First-principles data

Crystal  Space group  System  Method  Remark  Result  expt.
InBNSb  P3m1  +1.5% biaxial strain in the (11-20) plane  PBEsol  doubtful  ⟨vF⟩ 3.844 10⁵ m/s  -
ZnSnPF  P4/mmm  -  LDA+U  doubtful  ⟨vF⟩ 8.552 10⁵ m/s  -
WC-type vanadium nitride  -  -  PBE  -  ⟨vF⟩ 2.507 10⁵ m/s  -
AgNi  R-3m  -  WC  -  ⟨vF⟩ 3.070 10⁵ m/s  -
body-centered cubic silver  -  -  r2SCAN  -  ⟨vF⟩ 14.40 10⁵ m/s; stiffness matrix element C11 93.51 GPa; stiffness matrix element C12 103.2 GPa; stiffness matrix element C44 56.30 GPa  -
rocksalt cadmium telluride  Fm-3m  biaxial ε∥ = -0.5%, (001) plane  PBE  -  ⟨vF⟩ 4.969 10⁵ m/s; E_strained − E_unstrained 0.384 meV atom⁻¹; average in-plane stress (σxx + σyy)/2 (tensile > 0) -0.463 GPa  -
double hexagonal close-packed magnesium  -  -  LDA  doubtful  ⟨vF⟩ 8.837 10⁵ m/s  -
holmium diboride (HoB2)  P6/mmm  biaxial ε∥ = -1%, (0001) plane  PBE+U  -  ⟨vF⟩ 5.867 10⁵ m/s; max. atomic spin moment ms 3.990 μB; E_strained − E_unstrained 3.161 meV atom⁻¹; average in-plane stress (σxx + σyy)/2 (tensile > 0) -3.987 GPa  -
AuCu3-type Sn3Y  Pm-3m  uniaxial [111] strain of -3.6%, laterally clamped  PBEsol  -  ⟨vF⟩ 7.179 10⁵ m/s; E_strained − E_unstrained 11.90 meV atom⁻¹; σ_uniaxial (tensile > 0) -4.439 GPa  -
CoW2  Fmmm  -  PBEsol  -  ⟨vF⟩ 4.800 10⁵ m/s  -
PdS2  P-3m1  -  PBE+D3(BJ)  doubtful  ⟨vF⟩ 4.256 10⁵ m/s  -
NaSn3  Pm-3m  +2.4% uniaxial strain along [001]  PBE  doubtful  ⟨vF⟩ 6.962 10⁵ m/s  -
Eu2STe  P4/mmm  -  WC  -  ⟨vF⟩ 1.307 10⁵ m/s; max. atomic spin moment ms 6.803 μB  -
Mn2SeTe  R3m  -  PBEsol  not the ground state  ⟨vF⟩ 1.725 10⁵ m/s; max. atomic spin moment ms 4.367 μB  -
AgMo  Cmmm  +1% uniaxial strain parallel to [001]  PBEsol  doubtful  ⟨vF⟩ 4.989 10⁵ m/s  -
GaAgOTe  R3m  -  SCAN  doubtful  ⟨vF⟩ 7.006 10⁵ m/s  -
Al2RhFe  Fm-3m  -  PBE  -  ⟨vF⟩ 3.942 10⁵ m/s; G_Hill 111.3 GPa; Hill Young's modulus EH 279.4 GPa; stiffness matrix element C11 314.4 GPa; stiffness matrix element C12 127.8 GPa; stiffness matrix element C44 125.2 GPa  -
Sn3Au  I4/mmm  -  PW91  doubtful  ⟨vF⟩ 10.24 10⁵ m/s  -
Ni3Si  Pm-3m  at 2.5 GPa  WC  -  ⟨vF⟩ 1.692 10⁵ m/s  -
B2 MgCe  Pm-3m  -  LDA  -  ⟨vF⟩ 1.012 10⁵ m/s; max. atomic spin moment ms 0.631 μB  ordered moment 1.85 μB (CsCl type, for Ce, 4.2 K)
TiCu  Cmcm  -  PBE  doubtful  ⟨vF⟩ 2.487 10⁵ m/s  -
TiAg  P4/nmm  on the lattice of TiCd  PBE  doubtful  ⟨vF⟩ 2.266 10⁵ m/s  -
ZnSiAs2  P4/mmm  -  r2SCAN  doubtful  ⟨vF⟩ 10.29 10⁵ m/s  -
MoTiN2  P-3m1  -  LDA  doubtful  ⟨vF⟩ 3.474 10⁵ m/s  -
tin antimonide (SnSb)  P4/mmm  -0.75% uniaxial strain parallel to [110]  WC  doubtful  ⟨vF⟩ 11.73 10⁵ m/s  -
SnIn2Ca  P4/mmm  -  r2SCAN  doubtful  ⟨vF⟩ 7.593 10⁵ m/s  -
LiGa3  Pm-3m  biaxial ε∥ = -2.4%, (111) plane  r2SCAN  doubtful  ⟨vF⟩ 13.12 10⁵ m/s  -
L12 Ni3Ge  Pm-3m  at 8 GPa  PBEsol  -  ⟨vF⟩ 1.664 10⁵ m/s  -
PtAg3  Pm-3m  -  LAK  -  ⟨vF⟩ 9.885 10⁵ m/s  -
TiHfN2  P-6m2  -  MS2  doubtful  ⟨vF⟩ 4.163 10⁵ m/s  -
niobium nitride (NbN)  Fm-3m  -  LDA  -  ⟨vF⟩ 9.102 10⁵ m/s; G_Hill 143.1 GPa; Hill Young's modulus EH 377.3 GPa; stiffness matrix element C11 740.5 GPa; stiffness matrix element C12 148.7 GPa; stiffness matrix element C44 83.84 GPa  shear modulus 165 GPa (Voigt average of elastic constants measured by neutron scattering), Young's modulus 360 GPa (cubic, 298 K), C11 608 GPa (295 K, neutron scattering), C12 134 GPa (295 K, neutron scattering), C44 117 GPa (295 K, neutron scattering)
BiSi3  Im-3m  biaxial ε∥ = +1%, (001) plane  r2SCAN  doubtful  ⟨vF⟩ 9.316 10⁵ m/s  -